compound & symmetry & system & theory & remark & result & experiment \\
\hline
Rh2CdHg3 & Cmmm & +1.5% uniaxial strain along [010] & DFT-r2SCAN & without LO-TO splitting & ω$_{max}$(Γ) 160 cm-1 & - \\
BeZnTe2 & P-4m2 & +1.5% uniaxial strain along [001] & DSH & - & calculated bandgap energy 2.75 eV & - \\
DyCu3Ga2 & P6/mmm, no. 191 & - & DFT-PBEsol & - & density of states within about 0.2 eV of the Fermi energy 1.433 states/eV per atom; spin polarisation in the vicinity of the Fermi level -69.60 %; largest on-site spin moment 4.607 μB & - \\
CuCd2InSe4 & Cm & - & HISS & - & atomic volume 26.5 Å³/atom & - \\
B1 MgO & - & - & DFT-r2SCAN & - & atomic volume 9.2 Å³/atom & volume 9.35 Å³/atom (300 K, diffraction) \\
Mg2SbAsO6 & Cmcm & - & r²SCAN+D4 & - & ε$_{∞}$ (isotropic average) 3.331; static refractive index n(0) averaged over directions 1.825 & - \\
In8SnPb & C2/m & -2.4% biaxial strain in the (010) plane & HSE12s & - & density of states within about 0.2 eV of the Fermi energy 0.419 states/eV per atom; mean biaxial stress (tension positive) -0.543 GPa & - \\
NaIrTe$_{2}$ & P6$_{3}$/mmc & (0001) biaxial strain, ε = +0.75% & PET-OMat-S (machine-learned potential) & - & strain energy per atom 1.111 meV/atom; mean biaxial stress (tension positive) 0.918 GPa & - \\